Simulation summary

AgI6MnTi (space group P312, #149) by r2SCAN+U+rVV10 -> volume 34.1 Å³ per atom
Gd3Pd4 (space group R-3, #148) by DFT-r2SCAN -> density 10.11 g/cm³, energy above competing phases -9 meV/atom, cohesive energy 4.93 eV/atom, states at Fermi level 0.43 per eV per atom
Be3H7Rb (space group P1, #1) by PBEsol, harmonic -> lowest optical phonon at Γ (negative if imaginary) by PBEsol 111 cm⁻¹, highest phonon at Γ without the LO shift by PBEsol 1973 cm⁻¹, lowest phonon among the waves that double the cell (negative if imaginary) by PBEsol 34 cm⁻¹, most imaginary phonon (negative, or 0 if there is none) by PBEsol 0 cm⁻¹, top of the phonon spectrum by PBEsol 2008 cm⁻¹, mean phonon frequency by PBEsol 821 cm⁻¹
BiMn (space group P4/mmm, #123) by DFT-r2SCAN -> volume 23.2 Å³ per atom [experiment: BiMn (P63/mmc): volume 24.50 Å³/atom (diffraction)]
F2Mg5O4 (space group P-3m1, #164) by vdW-DF3-opt2 -> volume 10.0 Å³ per atom
AlLuMg2Te5 (space group P-3m1, #164) by r2SCAN+rVV10 -> volume 29.8 Å³ per atom
AgAuTi6 (space group P4/mmm, #123), no spin by DFT-r2SCAN -> energy of formation 0.06 eV per atom
K2O3Sn2 (space group I2_13, #199) by r2SCAN+rVV10 -> calculated least direct gap 1.40 eV
I6MnTh (space group R3, #146) by r2SCAN+U+rVV10 -> volume 41.2 Å³ per atom
Li3Ni2Mn3O8 (space group R-3m) by r2SCAN+rVV10 -> volume 8.9 Å³ per atom
Co2Mg2Y (space group Cmcm, #63) by DFT-r2SCAN -> net moment 0.00 μB per atom
SrCa2BN3 (space group P4/mmm) by DFT-r2SCAN -> net moment 0.00 μB per atom
Fe2PbSe4 (space group I4/m, #87) by r2SCAN+rVV10 -> energy of formation -0.38 eV per atom
Be2MoN4Zn (space group I-4, #82) by r2SCANh -> net moment 0.00 μB per atom
CsNaO (space group P4/nmm) by DFT-PBE -> density 3.89 g/cm³, energy above competing phases 35 meV/atom, cohesive energy 2.69 eV/atom
double perovskite La2MgMnO6 by DFT-PBE -> density 6.28 g/cm³, energy above competing phases -64 meV/atom, cohesive energy 6.12 eV/atom